Calculated properties

Formula, Space group, Case, Theory, Result, experimental value
CsTi3O6, C2/m, "double counting: fixed, kelvin: 600", "r²SCAN+DMFT at 600 K with a fixed double counting, paramagnetic", paramagnetic DMFT band gap 0.0 eV, -
Fe6GeSb3, P63/m, "double counting: fixed, kelvin: 600", "r²SCAN+DMFT at 600 K with a fixed double counting, paramagnetic", "paramagnetic DMFT band gap 0.0 eV; DMFT long-time local moment along one axis in the paramagnetic state, maximum over sites 2.03 μB; maximum root-mean-square z component of the instantaneous local moment in DMFT 2.45 μB", -
HfFeSi, Pnma, "double counting: fixed, kelvin: 600", "r²SCAN+DMFT at 600 K with a fixed double counting, paramagnetic", paramagnetic DMFT band gap 0.0 eV, -
NbFeSn, F-43m, "double counting: fixed, kelvin: 600", "r²SCAN+DMFT at 600 K with a fixed double counting, paramagnetic", "paramagnetic DMFT band gap 0.0 eV; DMFT long-time local moment along one axis in the paramagnetic state, maximum over sites 1.00 μB; maximum root-mean-square z component of the instantaneous local moment in DMFT 1.91 μB", -
CoAl2O4, Fd-3m, "double counting: following, kelvin: 600", "r²SCAN+DMFT at 600 K, paramagnetic", "paramagnetic DMFT band gap 5.9 eV; DMFT long-time local moment along one axis in the paramagnetic state, maximum over sites 2.86 μB; maximum root-mean-square z component of the instantaneous local moment in DMFT 2.89 μB", "CoAl2O4 (Fd-3m): band gap 3.9 eV (powder, nanostructure, diffuse reflectance)"
antiperovskite Mn3ZnN, -, "double counting: fixed, kelvin: 600", "r²SCAN+DMFT at 600 K with a fixed double counting, paramagnetic", paramagnetic DMFT band gap 0.0 eV; maximum root-mean-square z component of the instantaneous local moment in DMFT 3.01 μB, -
CsSc4FeOsTe2, P4/mmm, "double counting: fixed, kelvin: 1000", "r²SCAN+DMFT at 1000 K with a fixed double counting, paramagnetic", paramagnetic DMFT band gap 0.0 eV, -
Fe2IrAl2, I4/mmm, "double counting: fixed, kelvin: 600", "r²SCAN+DMFT at 600 K with a fixed double counting, paramagnetic", "paramagnetic DMFT band gap 0.0 eV; DMFT long-time local moment along one axis in the paramagnetic state, maximum over sites 1.22 μB; maximum root-mean-square z component of the instantaneous local moment in DMFT 2.04 μB", -
MnAs, P63/mmc, "double counting: fixed, kelvin: 600", "r²SCAN+DMFT at 600 K with a fixed double counting, paramagnetic", "paramagnetic DMFT band gap 0.0 eV; DMFT long-time local moment along one axis in the paramagnetic state, maximum over sites 3.50 μB; maximum root-mean-square z component of the instantaneous local moment in DMFT 3.66 μB", -
Co2ZrGe, Fm-3m, "double counting: fixed, kelvin: 600", "r²SCAN+DMFT at 600 K with a fixed double counting, paramagnetic", paramagnetic DMFT band gap 0.0 eV, -